Within r2SCAN meta-GGA, KLiPtS3 (Cmcm) is found to have a magnetic moment per atom of 0.00 μ_B/atom.
Experiment gives BAsO4 (P3121) a volume of 10.25 Å³/atom (diffraction). BAsO4 (P-43n) was studied in r2SCAN meta-GGA, where its volume per atom equals 14.2 Å³/atom.